{"compound": "Ca5(PO4)3F", "space_group": "P63/m", "method": "DFT-r2SCAN", "elastic stiffness c44 [GPa]": 36.2, "elastic stiffness c66 [GPa]": 52.1, "observed": "C44 = 44.3 GPa (apatite), C66 = 49.5 GPa (fluorapatite, single crystal, 298 K, natural crystal, ultrasonic pulse superposition)"}
{"compound": "L12 YbIn3", "method": "HSEsol", "unit cell dimension a [Å]": 4.599, "observed": "a = 4.616 Å (ordered Cu3Au type)"}
{"compound": "α-tin monosulfide", "method": "optB86b-vdW", "longitudinal sound velocity [km/s]": 3.53, "v_T [km/s]": 2.08, "Debye temperature θ_D [K]": 232, "observed": "longitudinal speed of sound = 3715 m/s (ultrasonic pulse echo), transverse speed of sound = 1701 m/s (ultrasonic pulse echo), Debye temperature = 300 K (orthorhombic layer, calorimetric, three-dimensional Debye fit over narrow temperature range)"}
{"compound": "pseudo-hollandite TlCr5Se8", "system": "on the r2SCAN structure", "method": "CAM-B3LYP", "theoretical E_g [eV]": 3.31}
{"compound": "orthorhombic Sb2Se3", "space_group": "Pnma", "method": "PBE0", "unit cell dimension a [Å]": 12.574, "lattice constant b [Å]": 3.971, "c [Å]": 11.827, "observed": "a = 11.77, b = 3.962, c = 11.62 Å (diffraction, on the paper's own axes)"}
{"compound": "Ba2Cu3O4Cl2", "space_group": "#139", "method": "r2SCAN+D4", "spin magnetic moment μ_S on the copper atom [μ_B]": 0.63, "observed": "ordered moment = 0.61 μB (for Cu, the larger of two copper sites' nearly equal moments, at 5 K, by neutron diffraction, on a powder)"}
{"compound": "ZnCr2Se4", "space_group": "Fd-3m", "method": "DFT-PBEsol", "unit cell dimension a [Å]": 10.391, "observed": "a = 10.51 Å (cubic spinel, single crystal, 300 K, single-crystal x-ray diffraction)"}
{"compound": "BiCdO2Cl", "space_group": "#11", "system": "on the r2SCAN+rVV10 structure", "method": "CAM-B3LYP", "theoretical E_g [eV]": 7.08}
{"compound": "carlinite (thallium(I) sulfide)", "system": "on the r2SCAN+rVV10 structure", "method": "HSE06 with spin-orbit coupling", "theoretical minimum vertical gap between the valence and conduction bands [eV]": 1.34, "observed": "band gap = 1.12 eV (anti-CdI2-type superstructure, optical absorption)"}
{"compound": "monoclinic nickel diphosphide", "method": "HSE06+D3", "remark": "D3 may have made this false", "unit cell dimension a [Å]": 6.233, "lattice constant b [Å]": 5.532, "c [Å]": 5.546, "interaxial angle β [degrees]": 119.51, "observed": "a = 6.374, b = 5.616, c = 5.629 Å (single crystal, 100 K, single-crystal X-ray diffraction, on the paper's own axes)"}
{"compound": "Tl2Hg3S4", "space_group": "#15", "method": "rVV10", "ΔH_f [eV per atom]": -0.23}
{"compound": "Pd2TiIn", "space_group": "Fm-3m", "method": "r2SCANh", "V/N [Å³/atom]": 16.3}
{"compound": "nickel(II) sulfate", "space_group": "#63", "method": "BLYP", "spin magnetic moment μ_S on the nickel atom [μ_B]": 1.58, "observed": "ordered moment = 2.1 μB (orthorhombic, for Ni, 4.2 K)"}
{"compound": "Mg48Si34O85(OH)62", "space_group": "#6", "method": "r2SCAN0", "V/N [Å³/atom]": 9.9}
{"compound": "K6Yb3P5S20", "space_group": "#15", "method": "r2SCAN+D3", "spin magnetic moment μ_S on the ytterbium atom [μ_B]": 0.75}
{"compound": "CrOCl", "space_group": "Pmmn", "method": "BEEF-vdW", "total magnetic moment per atom [μB per atom]": 1.00}
{"compound": "pyrite-type osmium disulfide", "space_group": "#205", "method": "r2SCAN0", "theoretical minimum vertical gap between the valence and conduction bands [eV]": 2.46}
{"compound": "Ba3Dy2P4S16", "space_group": "Pbcn", "method": "r2SCAN+rVV10", "V/N [Å³/atom]": 24.6, "observed": "volume = 24.72 Å³/atom (293 K, diffraction)"}
{"compound": "zinc-blende beryllium sulfide", "space_group": "#216", "method": "r2SCAN0", "theoretical E_g [eV]": 5.04, "observed": "band gap = 5.5 eV"}
{"compound": "Ca5(BO3)3F", "space_group": "Cm", "method": "B3LYP", "theoretical minimum vertical gap between the valence and conduction bands [eV]": 6.22}
{"compound": "inverse spinel CuFe2O4", "space_group": "Imma", "method": "DFT-HSE06", "clamped-ion dielectric permittivity ε(∞)": 5.45}
{"compound": "Sr-122", "space_group": "#139", "method": "DFT (LDA)", "total magnetic moment per atom [μB per atom]": 0.00}
{"compound": "Sb5O7I", "space_group": "P21/c", "system": "on the r2SCAN+rVV10 structure", "method": "DD-r2SCANH with spin-orbit coupling", "theoretical E_g [eV]": 3.99, "observed": "optical gap = 3.3 eV (2MC, single crystal, 298 K, optical absorption edge)"}
{"compound": "TaPt3", "space_group": "#11", "method": "HSEsol", "unit cell dimension a [Å]": 4.853, "lattice constant b [Å]": 5.509, "c [Å]": 9.235, "interaxial angle β [degrees]": 100.72}